First-principles data

## NiAs-type MgSe in #194
HSE results
calculated minimum vertical gap between the valence and conduction bands: 3.40 eV
bandgap calculated with spin–orbit coupling (SOC): 3.21 eV
crystal density: 4.18 g/cc
decomposition energy (negative if stable): 25 meV per atom
expt.: MgSe (cubic): density 4.2 g/cm³; MgSe (zinc blende, F-43m): band gap 4.05 eV (300 K); MgSe (zincblende, F-43m): band gap 4.0 eV

## triclinic CsMg$_2$RhTa$_3$O$_{11}$(OH) in #2
HSE results
calculated minimum vertical gap between the valence and conduction bands: 3.97 eV

## monoclinic VReTe$_2$O$_{12}$ in #4
HSE results
calculated minimum vertical gap between the valence and conduction bands: 3.06 eV
bandgap calculated with spin–orbit coupling (SOC): 2.92 eV

## tetragonal ZnIn$_2$SnP$_4$ in #121
HSE results
calculated minimum vertical gap between the valence and conduction bands: 1.46 eV

## triclinic MgMo$_3$F$_{20}$ in #2
r²SCAN+U+rVV10 results
calculated minimum vertical gap between the valence and conduction bands: 2.59 eV
bandgap calculated with spin–orbit coupling (SOC): 2.54 eV

## hexagonal Te$_2$Se in #186
HSE results
calculated minimum vertical gap between the valence and conduction bands: 0.85 eV

## monoclinic Li$_2$PtO$_3$ in #12
HSE results
calculated minimum vertical gap between the valence and conduction bands: 3.91 eV
crystal density: 7.72 g/cc
decomposition energy (negative if stable): -64 meV per atom
expt.: band gap 2.3 eV (UV-visible reflectance)

## trigonal ordered K$_{0.5}$Li$_{0.5}$TaW$_8$Se$_3$S$_{15}$ in #164
HSE results
calculated minimum vertical gap between the valence and conduction bands: 1.75 eV